[HSE] rhombohedral ordered Sn0.2Ge0.8 (R3m, no. 160), ε_[0001] = +1.6%, uniaxial: calculated VBM–CBM gap = 0.0 eV
[r2SCAN-L] CaAg3Ga2 (Cmmm), +2% biaxial strain in the (001) plane, other dimensions held: calculated VBM–CBM gap = 0.0 eV
[HSEsol] cubic ScAgCd2 (Fm-3m, no. 225), ε_biax = -0.8% in the (111) plane: calculated VBM–CBM gap = 0.0 eV
[DD-RSH-CAM+SOC] BaMg2Sb2O8 (R-3): calculated VBM–CBM gap = 5.9 eV
[HSE] orthorhombic Ti6HfV2In3 (Cmmm, no. 65): calculated VBM–CBM gap = 0.0 eV
[LDA] orthorhombic Nb2NiSi2 (Immm, no. 71): calculated VBM–CBM gap = 0.0 eV
[HISS] orthorhombic Ag2In (Cmcm, no. 63), +1.5% biaxial strain in (001), no Poisson relaxation: calculated VBM–CBM gap = 0.0 eV
[HSE] tetragonal RhCu2Al (P4mm, no. 99): calculated VBM–CBM gap = 0.0 eV
[WC] cubic Ba2ZrSnO6 (Fm-3m, no. 225), at a pressure of 3 GPa: calculated VBM–CBM gap = 4.2 eV; vs experiment: BaZr0.5Sn0.5O3 (alloy, Pm-3m) at ambient pressure: band gap 4.2 eV (UV-vis diffuse reflectance at room temperature)
[TASK] orthorhombic CsAs (Cmcm, no. 63): calculated VBM–CBM gap = 0.0 eV
[rev-vdW-DF2] CoPt2Pd2 (I4mm), on the lattice of CoPt2Ni2: calculated VBM–CBM gap = 0.0 eV
[HSE] orthorhombic ordered BaRu2GeAs0.5P0.5 (Amm2, no. 38): calculated VBM–CBM gap = 0.0 eV